Compound  Symmetry  System  Method  Remark  Result  observed
FeSb4  C2221  -  r2SCAN+rVV10  -  calculated width of the largest electronic gap close to E_F 0.451 eV; calculated energy of the lowest unoccupied state relative to the highest occupied state 0.451 eV  -
AuK3Se2  R-3c  -  PBEsol0  -  calculated width of the largest electronic gap close to E_F 3.618 eV; calculated energy of the lowest unoccupied state relative to the highest occupied state 3.618 eV  -
stannite Cu2HgSnSe4  I-42m  -  PBE0  -  calculated width of the largest electronic gap close to E_F 0.956 eV; calculated energy of the lowest unoccupied state relative to the highest occupied state 0.956 eV  band gap 0.17 eV (stannite, 300 K, direct)
alpha-cristobalite SiO2  P41212  -  DSH  -  calculated width of the largest electronic gap close to E_F 10.72 eV; calculated energy of the lowest unoccupied state relative to the highest occupied state 10.72 eV  SiO2 (amorphous, fused silica): band gap 9.0 eV (298 K)
YScO3  Pnma  La substituting for Sc, 25% La  DD-RSH-CAM  -  calculated width of the largest electronic gap close to E_F 7.239 eV; calculated energy of the lowest unoccupied state relative to the highest occupied state 7.239 eV  YScO3 (phase not stated): band gap 5.8 eV (film, co-sputtered on Ge)
PbFCl-type BaFI  -  O dopant on a F site (OF), sublattice concentration 1/8  r²SCAN  -  calculated width of the largest electronic gap close to E_F 3.673 eV; calculated energy of the lowest unoccupied state relative to the highest occupied state 0.620 eV  -
Sn5Ni5Ta4  I-4  neutral interstitial Ar (Ar_i), cell size N_atoms = 28  r²SCAN  -  calculated width of the largest electronic gap close to E_F 0.480 eV; calculated energy of the lowest unoccupied state relative to the highest occupied state 0.480 eV  -
CaGeO3 perovskite  Pnma  Sn dopant on a Ca site (SnCa), sublattice concentration 1/8  r2SCAN+SOC  -  calculated width of the largest electronic gap close to E_F 1.378 eV; calculated energy of the lowest unoccupied state relative to the highest occupied state 1.147 eV  -
BaH2SiP4O14  P-1  Ge dopant on a P site (GeP) (site 2 of 2), sublattice concentration 1/8  r²SCAN  -  calculated width of the largest electronic gap close to E_F 5.739 eV; calculated energy of the lowest unoccupied state relative to the highest occupied state 0.327 eV  -
Mg3BN3  P4/mmm  Si dopant on a N site (SiN) (6-fold site), sublattice concentration 1/24  r²SCAN  doubtful: the moment doesn't fit the electron count, so bands are partly filled on this k-mesh  calculated width of the largest electronic gap close to E_F 0.611 eV; calculated energy of the lowest unoccupied state relative to the highest occupied state 0.000 eV  -
argutite (GeO2)  -  Mg dopant on a Ge site (MgGe), sublattice concentration 1/8  r2SCAN+D3(BJ)  doubtful: the moment doesn't fit the electron count, so bands are partly filled on this k-mesh  calculated width of the largest electronic gap close to E_F 2.572 eV; calculated energy of the lowest unoccupied state relative to the highest occupied state 0.000 eV  undoped GeO2 (rutile, P42/mnm): band gap 4.68 eV (10 K, optical absorption)
AgSbS2  P-1  Cd dopant on an Ag site (CdAg) (2-fold site), sublattice concentration 1/8  HSE06  -  calculated width of the largest electronic gap close to E_F 1.775 eV; calculated energy of the lowest unoccupied state relative to the highest occupied state 0.000 eV  undoped AgSbS2 (phase not stated): band gap 1.73 eV
Zn5Mg2S7  R3m  Cd dopant on a Mg site (CdMg) (site 2 of 2), sublattice concentration 1/6  rev-vdW-DF2  -  calculated width of the largest electronic gap close to E_F 2.126 eV; calculated energy of the lowest unoccupied state relative to the highest occupied state 2.126 eV  -
MgLaCuP2  P3m1  -  HSE06  -  calculated width of the largest electronic gap close to E_F 1.062 eV; calculated energy of the lowest unoccupied state relative to the highest occupied state 1.062 eV  -
AgRbO2  C2/c  N dopant on an O site (NO), sublattice concentration 1/16  B3LYP  -  calculated width of the largest electronic gap close to E_F 3.074 eV; calculated energy of the lowest unoccupied state relative to the highest occupied state 3.074 eV; total magnetization of the cell 1 μ_B; maximum local spin moment 0.853 μ_B  -
CaTi2O4-type Al2MgO4  -  -  DSH  -  calculated width of the largest electronic gap close to E_F 9.069 eV; calculated energy of the lowest unoccupied state relative to the highest occupied state 9.069 eV  -
wurtzite GaAs  P63mc  Te dopant on a Ga site (TeGa), sublattice concentration 1/18  HSEsol  doubtful  calculated width of the largest electronic gap close to E_F 0.385 eV  undoped GaAs (F-43m): band gap 1.42 eV (300 K)
Al2B4N5As  R3  Ge dopant on an Al site (GeAl) (site 2 of 2), sublattice concentration 1/8  DD-PBE0  -  calculated width of the largest electronic gap close to E_F 3.624 eV; calculated energy of the lowest unoccupied state relative to the highest occupied state 0.000 eV; total magnetization of the cell 1 μ_B; maximum local spin moment 0.037 μ_B  -
PtTeCl2  P21/m  Br dopant on a Cl site (BrCl) (1-fold site), sublattice concentration 1/16  HSE06  -  calculated width of the largest electronic gap close to E_F 2.141 eV; calculated energy of the lowest unoccupied state relative to the highest occupied state 2.141 eV  -
ZnN2O6  Pa-3  -  r²SCAN  -  calculated width of the largest electronic gap close to E_F 3.861 eV; calculated energy of the lowest unoccupied state relative to the highest occupied state 3.861 eV  -
Zn3Hg4CdTe8  Cmm2  Bi dopant on a Zn site (BiZn) (site 2 of 2), sublattice concentration 1/6  HSE06  -  calculated width of the largest electronic gap close to E_F 0.491 eV; calculated energy of the lowest unoccupied state relative to the highest occupied state 0.000 eV  -
AlSb  F-43m  Nb dopant on an Al site (NbAl), sublattice concentration 1/16  TASK  -  calculated width of the largest electronic gap close to E_F 1.349 eV; calculated energy of the lowest unoccupied state relative to the highest occupied state 1.349 eV  undoped AlSb (F-43m): band gap 1.62 eV (300 K)
geikielite (MgTiO3)  R-3  -  PBEsol0  -  calculated width of the largest electronic gap close to E_F 6.178 eV; calculated energy of the lowest unoccupied state relative to the highest occupied state 6.178 eV  band gap 3.7 eV (298 K)
Sc2CoSnO6  R3  N substituting for O (site 1 of 2), 1 in 24  HSE06  doubtful  calculated width of the largest electronic gap close to E_F 2.670 eV  -